Calculated properties

| Compound | Space group | System | Theory | Remark | Result | experiment |
|---|---|---|---|---|---|---|
| LiCaBi intermetallic | Pnma, orthorhombic | (100)-oriented surface, film thickness 3.8 Å | HSE12s | - | computed bandgap 1.31 eV | - |
| zincblende beryllium sulfide | - | Bi_{Be} center, 3.7% Bi doping | hybrid DFT (HSE06) | - | computed largest spacing between adjacent energy levels near the Fermi level 2.116 eV; computed energy separation between the highest filled and lowest empty states 0.000 eV | undoped BeS (F-43m): band gap = 5.5 eV |
| lead(II) sulfide | P63/mmc, hexagonal | - | DFT (LDA) | - | volume per atom 25.8 Å3/atom | PbS (Fm-3m): volume = 26.06 Å³/atom (250 K, diffraction) |
| PdGeSe | Pca21, orthorhombic | - | DFT (LDA) | doubtful: it includes the strain energy of another functional's geometry | ΔH_f -0.45 eV atom⁻¹ | - |